Experimentally, InGaP2 (alloy, F-43m) has a band gap of 1.9 eV (295 K). CuAu-ordered InGaP2 (space group P-4m2) was studied in hybrid DFT (HSE06), where its calculated electronic band gap equals 1.88 eV.

Within GFN1-xTB (tight binding), GeSi9C2 (space group P3m1) (+0.75% biaxial strain in the (0001) plane) is found to have a calculated electronic band gap of 0.00 eV.

Within GW (G0W0 from LDA), Cs2ClBr (space group P4/mmm) (+2.4% biaxial strain in the (001) plane) is found to have a calculated electronic band gap of 6.92 eV.

SrIn2SbP (space group P63mc, No. 186) (+1% uniaxial strain along [0001]) was studied in TASK, where its calculated electronic band gap equals 0.61 eV.

As measured, Na3PS4 (P-421c) has a band gap of 4.05 eV (powder, UV-vis diffuse reflectance). Na3PS4 (space group I-42m, No. 121) was studied in hybrid DFT (HSE06), where its calculated electronic band gap equals 3.86 eV.

Sc2BiO4Cl (space group P4/mmm, No. 123) was studied in LDA (VWN), where its calculated electronic band gap equals 2.22 eV.

As measured, unstrained InN (wurtzite, P63mc) has a band gap of 0.69 eV (298 K). wurtzite InN (space group P63mc) (-0.75% biaxial strain in the (0001) plane) was studied in PBE0, where its calculated electronic band gap equals 1.42 eV.

Within GW (G0W0 from PBE), SrMg2N2 (strontium magnesium nitride) (space group P-3m1, No. 164) (-1.2% biaxial strain in the (0001) plane) is found to have a calculated electronic band gap of 2.65 eV.

Sr2TiFeO6 (strontium titanium iron oxide) (space group Fm-3m, No. 225) (+3% uniaxial strain along [110]) was studied in SCAN, where its calculated electronic band gap equals 0.00 eV.

Cu2InAlO4 (copper indium aluminum oxide) (space group P-3m1, No. 164) was studied in HSE03, where its calculated electronic band gap equals 1.73 eV.

InGa2P3 (indium gallium phosphide) (space group Cmc21, No. 36) (-1% uniaxial strain along [100]) was studied in HSE06@PBE, where its calculated electronic band gap equals 1.78 eV.

CuBiAsCl (space group P3m1) was studied in r2SCAN+D3(BJ), where its calculated electronic band gap equals 0.79 eV.

Within PBE+D3, Bi2Sr2MgCu2O8 (space group I4/mmm) (at 3 GPa) is found to have a calculated electronic band gap of 0.00 eV.

As measured, InSe (rhombohedral, R3m) has a band gap of 1.32 eV (indirect). Within HSE03, monoclinic InSe is found to have a calculated electronic band gap of 1.02 eV.

MgZnTe2 (magnesium zinc telluride) (space group P-4m2, No. 115) (+3% biaxial strain in the (001) plane) was studied in HSE06@PBE, where its calculated electronic band gap equals 2.14 eV.

Within DFT (r2SCAN), SnGe3 (tin germanide) (space group P-4m2, No. 115) is found to have a calculated electronic band gap of 0.00 eV.

A nanosheet of Bi2OS2 was studied in DFT-PBE, where its calculated electronic band gap equals 1.01 eV.

Experimentally, MgZn3O4 (alloy, P63mc) has a band gap of 3.83 eV (film, optical absorption). Within hybrid DFT (HSE06), MgZn3O4 (space group Pc) is found to have a calculated electronic band gap of 3.09 eV.

Zn2As2O7 (space group C2/m, No. 12) was studied in HSE06@PBE, where its calculated electronic band gap equals 3.95 eV.

Within HSE06@PBE, brownmillerite Sr2In2O5 is found to have a calculated electronic band gap of 2.33 eV.

CsSnI3 (space group P4/mbm) was studied in rSCAN, where its calculated electronic band gap equals 0.75 eV.

the Mo-Pt compound MoPt9 (space group P-6m2, No. 187) (on the lattice of MoRu9) was studied in DFT (r2SCAN), where its calculated electronic band gap equals 0.00 eV.

Within r2SCAN+D3(BJ), In4Se3S (space group P-3m1, No. 164) (P-3m1 order with 0% unlike pairs) is found to have a calculated electronic band gap of 0.90 eV.

Within DFT-PBEsol, RbCeOSe (space group Pmm2, No. 25) (+3.6% biaxial strain in the (001) plane, other dimensions held) is found to have a calculated electronic band gap of 0.00 eV.

InGa2Al3N6 (indium gallium aluminum nitride) (space group Cm, No. 8) was studied in PBE+D3, where its calculated electronic band gap equals 2.02 eV.

Within HSE06@PBE, LaYO3 (lanthanum yttrium oxide) (space group P3m1, No. 156) (-3.6% biaxial strain in the (0001) plane) is found to have a calculated electronic band gap of 6.00 eV.

Within HSE06@PBE, Ba2LaAg5S6 (barium lanthanum silver sulfide) (space group C2/m, No. 12) (+2.4% biaxial strain in the (001) plane, other dimensions held) is found to have a calculated electronic band gap of 2.53 eV.

Within DFT (r2SCAN), HfZr2SnO8 (hafnium zirconium tin oxide) (space group C222, No. 21) is found to have a calculated electronic band gap of 4.69 eV.

cubic CsPbBr3 (space group Pm-3m) was studied in GW (G0W0 from LDA), where its calculated electronic band gap equals 2.48 eV.

the Mg-Zr-Bi compound MgZrBi2 (space group R-3m, No. 166) (+1% uniaxial strain along [0001]) was studied in DFT (LDA), where its calculated electronic band gap equals 0.00 eV.

Within DFT (LDA), MgCd2ZnS4 (space group P3m1) (+1% biaxial strain in the (0001) plane) is found to have a calculated electronic band gap of 1.35 eV.

Within GW (G0W0 from PBEsol), NaNbSe2 (space group P63/mmc) (-1.2% biaxial strain in the (0001) plane) is found to have a calculated electronic band gap of 0.83 eV.